DFT results

compound; symmetry; system; method; remark; result; measured
NbTa5C6; P-3m1; -; revTPSS; -; density of states within about 0.4 eV of the Fermi level 0.321 states/eV per atom; -
Mg4PCl5; P-62m; -; PET-OMAD-S (machine-learned potential); -; lowest optical phonon at the zone centre (negative if imaginary) 63.67 cm⁻¹; -
Pb2SSe; R-3m; -; DFT-HSE06; -; calculated band gap 0.89 eV; PbS0.5Se0.5 (alloy, Fm-3m): band gap 0.33 eV (300 K)
TiHfN2; P-3m1; in the HfMoN2 lattice; revPBE; -; "density of states at the Fermi level 0.558 states/eV per atom; mean Fermi velocity 4.056 10⁵ m/s"; -
In2Ga2PSbAs2; C2; at 6 GPa; HSEsol; -; calculated band gap 1.04 eV; -
RuCo3SiGe; Pm; -; DFT-PBE; -; magnetic moment 0.13 μB/atom; -
TaNbC2; P4/mmm; -1% biaxial strain in the (110) plane; DFT-PBEsol; -; strain normal to the (110) plane 0.354 %; -
C2Si3; Cm; -; PET-MAD-S 1.6 (machine-learned potential); -; formation energy 0.05 eV/atom; -
GeSi3; P-4m2; -; GFN1-xTB (tight binding); -; bulk modulus 81 GPa; -
Ga2MnLa; P4/mmm; +2.4% biaxial (001) strain at constant perpendicular cell length; DFT-r2SCAN; -; "density of states within about 0.2 eV of the Fermi level 0.493 states/eV per atom; mean Fermi velocity 4.251 10⁵ m/s; spin polarisation near the Fermi level -15.46 %; largest spin moment on one atom 3.826 μB"; -
TaZrN2; P-3m1; -; DFT-r2SCAN; -; "density of states within about 0.2 eV of the Fermi level 0.403 states/eV per atom; mean Fermi velocity 5.155 10⁵ m/s"; -
Mn2Ba3Se8; R-3m; -; DFT-PBEsol; -; volume 27.4 Å³/atom; -
Zn6HgCdS8; P3m1; -; Stillinger-Weber (force field); without LO-TO splitting; highest zone-center phonon 461 cm-1; -
D022 NbAl3; I4/mmm; -; MACE-MPA-0 (machine-learned potential); -; formation energy -0.44 eV/atom; -
Sc2Cl3Br3; R3; -; DFT (LDA); -; hole mass (harmonic mean over directions) 1.004 m_e; -
MoWHfC2; R3m; -; DFT-PBE; -; formation energy -0.23 eV/atom; -